Computed values

* trigonal SnSeS(01-14) (P-3m1): r2SCAN+rVV10 surface formation energy 0.38 J/m²
* hexagonal CdB₄N₄ (P-6m2): r2SCAN+rVV10, for the best-conducting or the mean polarisation threshold energy for interband transitions to give ε″ = 1 (most conductive or averaged polarisation) 1.21 eV, lowest plasmon energy (best-conducting or mean polarization) 1.14 eV
* monoclinic Sc₃CS₂ (C2/m), spin-orbit: if heavy: r²SCAN 300 K resistivity of 8-nm-wide square nanowires from r2SCAN, corrected for spin-orbit interaction where applicable 38.4 μΩ cm
* tetragonal strontium metatantalate (P4/mmm): r²SCAN average volume per atom 13.7 Å3/atom [expt.: SrTa2O6 (Pnma): volume 13.12 Å³/atom (diffraction)]
* monoclinic AuAsTe (C2/c): r2SCAN+rVV10 G-modulus 23 GPa, modulus of elasticity in tension 58 GPa
* hexagonal strontium telluride (P6₃/mmc): HSE06 computed min. direct gap 2.92 eV [expt.: SrTe (Fm-3m): smallest direct gap 3.6 eV (optical spectroscopy)]
* Sn2TeSe (P21), temperature: 600, bands: hse06, carriers: electrons, doping: 19: strained cells' levels (r2SCAN, without spin-orbit coupling) CBM deformation potential E_def 4.8 eV
* Cu14GaGe (Amm2): r²SCAN r2SCAN-calculated λ × mean-squared phonon energy 80 meV², ω_log (r2SCAN) 14.3 meV